[PET-MAD-S 1.6 (machine-learned potential)] Al2S3 (#167): average volume per atom = 17.3 A^3/atom
[DFT (LDA)] CuAu-ordered GaAlN2: average volume per atom = 10.6 A^3/atom
[GFN1-xTB (tight binding)] In5P4As (#160): average volume per atom = 26.9 A^3/atom
[PET-OMAD-S (machine-learned potential)] W2MoGeSi5 (#8), (001)-plane biaxial strain: +2%: average volume per atom = 14.0 A^3/atom
[optB88-vdW] CsCl-type CsI: average volume per atom = 48.2 A^3/atom; vs experimental value: volume 47.62 Å³/atom (diffraction)
[DFT-PBEsol] rocksalt CsBr (#225): average volume per atom = 46.7 A^3/atom
[DFT-PBEsol] Cd2SSe (P-4m2), -1.5% biaxial strain in the (001) plane: average volume per atom = 26.2 A^3/atom
[PET-OMat-S (machine-learned potential)] Hf4AlN3 (P63/mmc): average volume per atom = 13.8 A^3/atom
[DFT-PBEsol] SrNi2As2 (#129): average volume per atom = 16.8 A^3/atom
[vdW-DF-cx] cubic BaTiO3: average volume per atom = 12.7 A^3/atom; vs experimental value: volume 12.89 Å³/atom (diffraction)
[PBE+D3(BJ)] fluorite CaF2: average volume per atom = 13.6 A^3/atom; vs experimental value: volume 13.59 Å³/atom (298 K, diffraction)
[PET-MAD-S 1.6 (machine-learned potential)] In8SeSTe6 (#35), +1% strain applied along the [001] axis: average volume per atom = 32.0 A^3/atom
[MACE-MPA-0 (machine-learned potential)] L12 MnNi3 (Pm-3m), -1% uniaxial strain along [111]: average volume per atom = 11.4 A^3/atom; vs experimental value: unstrained MnNi3 (Pm-3m): volume 11.60 Å³/atom (diffraction)
[GFN1-xTB (tight binding)] WMoS4 (#51) (remark: doubtful: it relaxed to a cell whose proportions differ from the given one's by over 8%): average volume per atom = 17.3 A^3/atom
[DFT-PBE] TaGa (#123): average volume per atom = 16.7 A^3/atom
[DFT-PBEsol] NbOTe (#31), under 10 GPa pressure: average volume per atom = 16.4 A^3/atom